[HSE] (001)-oriented RhAs2 surface (P21/c), 8.4 Å thick layer: calculated E_gap = 0.0 eV; vs experiment: bulk RhAs2 (P21/c): optical gap 1.15 eV (300 K, direct)
[rev-vdW-DF2] TiS2 (R3m), two-dimensional crystal, number of layers: 3 (remark: doubtful: the smearing may have much effect on the result): calculated E_gap = 0.2 eV; vs experiment: TiS2 (P-3m1): band gap 1.0 eV (film, 1 layer, ARPES)
[HSEsol] (11-20)-oriented MgCd2STe2 surface (P3m1), 4.4 Å thick layer: calculated E_gap = 3.1 eV
[GGA-PBEsol] ZrW2O8 (Pmn21), hafnium-on-zirconium substitution (HfZr), sublattice concentration 1/4: substitution energy = -0.2 eV
[LDA] (110)-oriented Hf3Nb2C3N2 surface (I4/mmm), 9.0 Å thick layer: WF = 3.2 eV
[GGA-PBEsol] Li2CuTaTe4 (P-42m): heat of formation = -0.5 eV/atom
[SevenNet-l3i5 (machine-learned potential)] Hf2Zr2Se5Te3 (P3m1), neutral selenium monovacancy (VSe) (site 5 of 5), 36-site supercell, all Δμ = 0 relative to the elemental phases (remark: doubtful: it includes the strain energy of another functional's geometry): energy of formation = 3.2 eV
[r²SCAN] FrCrSe2, (11-20)-oriented film, approximately 8 Å thick, indexed in the ordered unit cell, with Na on the outermost Fr sites: maximum spin magnetic moment on a single atom = 3.254 μ_B